r2SCAN+rVV10 run on tetragonal ordered Cd0.25Zn0.75Se (space group I-42m, No. 121) finished: theoretical energy band gap = 1.59 eV; vs lab value: Cd0.25Zn0.75Se (alloy, F-43m): band gap = 2.46 eV (film, 15 K, photoluminescence)
r2SCAN meta-GGA run on tetragonal La-Au-Tl compound LaAuTl2 (space group I4/mmm, No. 139) finished: theoretical energy band gap = 0.00 eV
OFR2 run on cubic Mn (space group Im-3m, No. 229) finished: theoretical energy band gap = 0.00 eV; vs lab value: Mn (β, P4132): band gap = 0 eV (metallic, no gap)
HSE06 hybrid DFT run on trigonal Na2CdTeS (space group P3m1, No. 156) finished: theoretical energy band gap = 2.21 eV
HSEsol run on tetragonal ThOTe (space group P4/nmm, No. 129) finished: theoretical energy band gap = 0.64 eV; vs lab value: optical gap = 1.45 eV (at an unstated temperature, by optical absorption, on a single crystal)
optB88-vdW run on rhombohedral bismuth selenide Bi3Se4 (space group R-3m, No. 166) finished: theoretical energy band gap = 0.00 eV
GW (G₀W₀@r2SCAN) run on CaB2C2 (space group I4/mcm) finished: theoretical energy band gap = 0.99 eV
r2SCANh run on hexagonal Ga2S3 finished: theoretical energy band gap = 2.98 eV; vs lab value: Ga2S3 (Cc): band gap = 2.8 eV
HSE06 hybrid DFT run on Ca3Al2N4 (space group C2/c) finished: theoretical energy band gap = 3.75 eV
HSE06+D3 run on Bi2OSe2 (space group P4/nmm) finished: theoretical energy band gap = 1.02 eV
DD-RSH-CAM with spin-orbit coupling run on monoclinic Rb2GeSe3 (space group C2/m, No. 12) finished: theoretical energy band gap = 3.49 eV
HSE06 hybrid DFT run on rhombohedral TlNiAsO4 (space group R-3, No. 148) finished: theoretical energy band gap = 4.47 eV
GW (G₀W₀@HSE06) run on AgIn5S8 (space group F-43m), start: HSE06 finished: theoretical energy band gap = 1.32 eV; vs lab value: AgIn5S8 (cubic spinel, Fd-3m): band gap = 1.8 eV (300 K, direct)
HSE06 hybrid DFT run on monoclinic GeNb2O6 (space group C2/c, No. 15) finished: theoretical energy band gap = 2.73 eV
HSE06 hybrid DFT run on rhombohedral yttrium molybdenum oxide Y6MoO12 (space group R-3, No. 148) finished: theoretical energy band gap = 3.62 eV
HSE06 hybrid DFT run on tetragonal zinc indium aluminum telluride ZnInAlTe4 (space group I-4, No. 82) finished: theoretical energy band gap = 1.91 eV
HSE06 hybrid DFT run on monoclinic zirconium telluride ZrTe4 (space group P2_1/m, No. 11) finished: theoretical energy band gap = 0.65 eV
HSE06 hybrid DFT run on Sc2SnTe4 (space group R-3m) finished: theoretical energy band gap = 0.78 eV
HSE06 hybrid DFT run on monoclinic thallium cerium silver sulfide Tl2CeAg2S4 (space group C2/m, No. 12) finished: theoretical energy band gap = 1.63 eV
r2SCAN+rVV10 run on rhombohedral Cd2GeI6 (space group R-3m, No. 166) finished: theoretical energy band gap = 2.18 eV
HSE06 hybrid DFT run on orthorhombic Cu2HgSiTe2Se2 (space group Fmm2, No. 42) finished: theoretical energy band gap = 0.73 eV
r2SCAN meta-GGA run on Tm2Au2Sn (space group P42/mnm) (remark: 4f levels left out) finished: theoretical energy band gap = 0.00 eV
r2SCAN+rVV10 run on cubic LiBC4N4 (space group P-43m, No. 215) finished: theoretical energy band gap = 6.82 eV
DFT (PBEsol) run on hexagonal scandium iridium boride ScIr3B2 (space group P6/mmm, No. 191) finished: theoretical energy band gap = 0.00 eV
r2SCAN+rVV10 run on monoclinic radium chromium nitride Ra5CrN5 (space group C2/m, No. 12) finished: theoretical energy band gap = 0.14 eV
TASK run on hexagonal barium niobium oxide Ba4Nb2O9 (space group P6_3/m, No. 176) finished: theoretical energy band gap = 4.79 eV
HSE06 hybrid DFT run on orthorhombic potassium zinc sulfide K2ZnS2 (space group Ibam, No. 72) finished: theoretical energy band gap = 3.74 eV; vs lab value: band gap = 3.9 eV (powder, diffuse reflectance)
HSE06 hybrid DFT run on monoclinic Ge3AsP2 (space group C2/m, No. 12) finished: theoretical energy band gap = 1.06 eV
HSE06 hybrid DFT run on orthorhombic Li2Ge2O5 (space group Ccc2, No. 37) finished: theoretical energy band gap = 5.35 eV
HSE06 hybrid DFT run on orthorhombic strontium copper oxide Sr2Cu2O5 (space group Pbam, No. 55) finished: theoretical energy band gap = 0.46 eV
HSE06 hybrid DFT run on gurimite (Ba3V2O8) finished: theoretical energy band gap = 5.38 eV; vs lab value: band gap = 3.57 eV (powder, UV-vis diffuse reflectance)
HSE06 hybrid DFT run on rhombohedral ordered ZnTe0.25Se0.75 (space group R3m, No. 160) finished: theoretical energy band gap = 1.48 eV